How well do first-principles methods describe BaSm2PdO5 (P4/mbm)?

### Volume
| source | value | notes |
|---|---|---|
| PBE | 14.87 Å³/atom | calculated |
| r2SCAN | 14.55 Å³/atom | calculated |
| expt. | 14.52 Å³/atom | diffraction |